Crystal & Space group & System & Method & Remark & Result & experimental value \\
\hline
C₁₂H₁₂N₂Te₂ & P1̄ & -1.2% uniaxial strain along [001] & r2SCAN+D3(BJ) & - & V/N 11.2 Å³ per atom & unstrained C12H12N2Te2 (P-1): volume 11.63 Å³/atom (93 K, diffraction) \\
Al₂CoPd₆ & Fmmm & - & PET-OMat-S (machine-learned potential) & - & V/N 14.5 Å³ per atom & - \\
NbTaC₂ & P6̄m2 & at 5 GPa & PET-OMAD-S (machine-learned potential) & without LO-TO splitting & highest phonon wavenumber at q = 0 (without LO–TO splitting) 753 cm⁻¹ & - \\
SnPtCa & P2₁3 & on the lattice of SrPtSn & DFT-r2SCAN & - & mean NN distance 2.760 Å; Ca-site bond length averaged over the 4 nearest neighbours 3.170 Å & - \\